Computed values

With DFT-PBE, we obtain for monoclinic HgSb<sub>4</sub> (P2<sub>1</sub>/c) (remark: doubtful: the gap is so narrow that the bands may be inverted) a CBM effective mass of 0.32 m0. Calculations on KGeAsCl2 (P-6m2) with PET-OMat-S (machine-learned potential) yield a formation energy of -0.84 eV/atom. With BLYP, we obtain for tetragonal Zn<sub>2</sub>SrGe<sub>2</sub> (I4/mmm) an average DOS within approximately ±0.2 eV of the Fermi level of 0.257 states/eV per atom. With HSEsol, we obtain for trigonal AlInN<sub>2</sub> (P3m1) a computed minimum direct energy gap of 2.053 eV. As measured, Al0.5In0.5N (alloy, wurtzite, P63mc) has an optical gap of 2.56 eV (film, sputtered on sapphire, degenerate n-type 10^20-10^21 cm-3, Burstein-Moss shifted). With DFT-PBEsol, we obtain for L21 InCu<sub>2</sub>La (-1.5% uniaxial strain along [111]) a lowest ω<sub>opt</sub>(Γ) (< 0 if imaginary) of 83.50 cm-1. Calculations on Al3PAs2 (Imm2) (+1% uniaxial strain along [100]) with PBEsol0 yield a computed minimum direct energy gap of 3.042 eV. Calculations on hexagonal SiGe (P-6m2) (-1% biaxial strain in the (10-10) plane) with Tersoff (force field) yield a volume of 21.0 Å³/atom. With GFN1-xTB (tight binding), we obtain for monoclinic GeSi<sub>2</sub>N<sub>4</sub> (Pm) (-2.4% biaxial strain in the (001) plane) a directionally averaged hole effective mass (harmonic mean) of 2.380 m0, an E<sub>strained</sub> − E<sub>unstrained</sub> of 11.80 meV per atom and an average in-plane stress (σ<sub>xx</sub> + σ<sub>yy</sub>)/2 (tensile > 0) of -6.788 GPa. Calculations on orthorhombic CoV<sub>2</sub>P<sub>2</sub> (Pnnm) with DFT-PBE yield a volume of 12.4 Å³/atom. Calculations on altaite (lead telluride) with DFT-PBE yield a volume of 35.4 Å³/atom. As measured, it has a volume of 33.73 Å³/atom (diffraction). Calculations on ZrCuSi2 (P4/nmm) (-3% biaxial strain in the (001) plane) with DFT-r2SCAN yield an average DOS within approximately ±0.2 eV of the Fermi level of 0.326 states/eV per atom, an E<sub>strained</sub> − E<sub>unstrained</sub> of 23.09 meV per atom and an average in-plane stress (σ<sub>xx</sub> + σ<sub>yy</sub>)/2 (tensile > 0) of -8.267 GPa. With DFT (LDA), we obtain for ScTaSb2Cl2 (P2/m, no. 10) (under 8 GPa pressure) an average DOS within approximately ±0.2 eV of the Fermi level of 0.516 states/eV per atom. Calculations on bcc tungsten with DFT-PBE yield a volume of 16.2 Å³/atom. Experiment gives it a volume of 15.85 Å³/atom (298 K, diffraction). Calculations on wurtzite ZnS (P63mc) (started as wurtzite) with DFT-r2SCAN (remark: doubtful: it includes the strain energy of another functional's geometry) yield a relative energy E<sub>rel</sub> vs. the P63mc (form 1) polymorph of 0.91 meV per atom. With DFT (LDA), we obtain for monoclinic Ga<sub>8</sub>TaTi<sub>4</sub>Sc (C2/m) an average DOS within approximately ±0.4 eV of the Fermi level of 0.685 states/eV per atom. Calculations on monoclinic Si<sub>8</sub>C<sub>5</sub>Ge<sub>3</sub> (Cm) (-2.4% uniaxial strain along [001]) with DFT-r2SCAN yield a volume of 13.5 Å³/atom. With DFT-PBEsol, we obtain for orthorhombic TaTiGe<sub>2</sub> (Pmm2) (+1.2% biaxial strain in the (001) plane) an average DOS within approximately ±0.2 eV of the Fermi level of 0.452 states/eV per atom, an average v<sub>F</sub> of 6.111 10⁵ m/s, an E<sub>strained</sub> − E<sub>unstrained</sub> of 2.962 meV per atom and an average in-plane stress (σ<sub>xx</sub> + σ<sub>yy</sub>)/2 (tensile > 0) of 2.664 GPa. With DFT-HSE06, we obtain for ZrTiO4 (P-4m2) a computed minimum direct energy gap of 3.906 eV. Measurements on ZrTiO4 (alloy, Pbcn) find a band gap of 3.65 eV (diffuse reflectance at room temperature). With DFT-PBE, we obtain for orthorhombic GeSi<sub>2</sub>O<sub>6</sub> (C222) a computed band-gap energy of 4.68 eV. With DFT-r2SCAN, we obtain for tetragonal Hf<sub>3</sub>W<sub>2</sub>C<sub>5</sub> (I-4m2) (remark: doubtful: the average over energy may be far from the value at the Fermi level itself, and can even change the other way) an average DOS within approximately ±0.2 eV of the Fermi level of 0.314 states/eV per atom. Calculations on SnSiC2 (R3m) with PET-OMAD-S (machine-learned potential) yield an elastic tensor component C<sub>44</sub> of 84.39 GPa, a VRH Poisson's ratio of 0.207, a polycrystalline longitudinal elastic wave velocity v<sub>l</sub> of 7.330 km s⁻¹, a polycrystalline transverse sound velocity of 4.457 km s⁻¹ and a Θ<sub>D</sub> (elastic) of 616.2 K. Calculations on rhombohedral Ti<sub>2</sub>NiMnO<sub>6</sub> (R3) with DFT-PBEsol (remark: not the ground state; doubtful) yield a net magnetic moment μ of 0.69 Bohr magnetons per atom. Calculations on a sheet of MoSSe (+2% biaxial strain in its plane) with GFN1-xTB (tight binding) yield a lowest ω<sub>opt</sub>(Γ) (< 0 if imaginary) of 169.1 cm-1. With DFT-HSE06, we obtain for Ga3AlN4 (P3m1) a computed band-gap energy of 3.63 eV. As measured, Al0.25Ga0.75N (alloy) has an optical gap of 4.2 eV (film, nanostructure, 10 K, approximate absorption edge, waveguide layer in GaN quantum dot heterostructure, photoluminescence excitation).